With GGA-PBE, we obtain for a two-dimensional (2D) nanosheet of Sc3Sb2AsSe3Te6 a formation enthalpy of -0.72 eV atom⁻¹.
With rev-vdW-DF2, we obtain for a two-dimensional (2D) nanosheet of massicot (PbO) (2-layer slab) an ionization energy of 4.90 eV.
Calculations on a two-dimensional (2D) nanosheet of CuTe with GGA-PBEsol yield a vacuum work function of 4.47 eV.
With rev-vdW-DF2, we obtain for TaMo3S6Se2 in Pm, No. 6 (remark: doubtful: the average over energy may be far from the value at the Fermi level itself, and can even change the other way) a density of states N(E) averaged over approximately EF ± 0.4 eV of 0.253 states/eV per atom.
With GGA-PBE, we obtain for Ta3TiSi4 in Fmmm, No. 69 a theoretical density of 9.359 g/cm3, a mean nearest-neighbor separation of 2.595 Å, an a of 7.144 Å, a lattice parameter b of 7.532 Å, a cell length c of 9.272 Å and an average distance from Ti to its 12 nearest neighbors of 2.836 Å.
Calculations on a neutral S interstitial in Mo2S3Se in P3m1 (24-atom cell) with GFN1-xTB (tight binding) (remark: doubtful: it relaxed to a cell whose proportions differ from the given one's by over 8%) yield a calculated maximum gap around the Fermi energy of 0.458 eV and a calculated energy gap between occupied and unoccupied states of 0.458 eV. Experimentally, Mo2S3Se (alloy, P63/mmc) has an optical gap of 1.79 eV (1 layer, photoluminescence).
Calculations on W at the In position (WIn) in ordered ScIn0.5Al0.5O3 in R3, No. 146 (1 of 4 replaced) with GGA-PBE (remark: doubtful) yield a max. atomic spin moment ms of 1.935 μB.
With r²SCAN, we obtain for the ordered Sn0.5Ge0.5(110) surface in F-43m, No. 216 (H-terminated 8.6 Å slab) (remark: doubtful: it includes the strain energy of another functional's geometry) a surface energy γ relative to the bulk crystal and gas-phase H2 of 0.445 J/m^2.
Calculations on the (001) surface of pyrite-type PtSb2 in Pa-3 (9.7 Å film) with r²SCAN yield a density of states N(E) averaged over approximately EF ± 0.2 eV of 0.278 states/eV per atom.
Calculations on a film, in (110) orientation, of BaTe (film thickness ~10 Å) with GGA-PBEsol yield a CBM depth below vacuum of 2.58 eV.
Calculations on TiNbSi4 in Amm2, No. 38 with GGA-PBEsol yield a density of states N(E) averaged over approximately EF ± 0.2 eV of 0.419 states/eV per atom.
With GGA-PBE, we obtain for Cd at the Ga position (Cd_Ga) in A15 V3Ga (1 of 8 replaced) (remark: doubtful) a density of states N(E) averaged over approximately EF ± 0.4 eV of 1.437 states/eV per atom and a cell spin magnetic moment of 0.002 μB.